[BEEF-vdW] Zn3GaN4 in P-43m: density of states within about 0.4 eV of the Fermi level = 0.659 states/eV per atom, shear modulus (Hill average) = 41.70 GPa, Young's modulus (Hill average) = 113.0 GPa, highest zone-centre vibration of the computed cell = 583.1 cm⁻¹, energy of mixing from ZnN and GaN in the F-43m structure = 3.572 meV/atom, Poisson's ratio (Hill average) = 0.355
[GGA-PBEsol] CaGa2O4 in Fd-3m: volume = 11.7 Å³ per atom [expt.: CaGa2O4 (P21/c): volume = 13.29 Å³/atom (diffraction)]
[GGA-PBEsol] CaGeF6 in No. 225: lowest optical phonon at the zone centre (negative if imaginary) = -28.07 cm⁻¹, mean electronic relative permittivity = 1.928, long-wavelength refractive index (mean over directions) = 1.389, birefringence (extraordinary less ordinary index) = 0.000
[GGA-PBEsol] Y2ScInO in P4/mmm (remark: without LO-TO splitting): highest zone-center phonon frequency = 414 cm⁻¹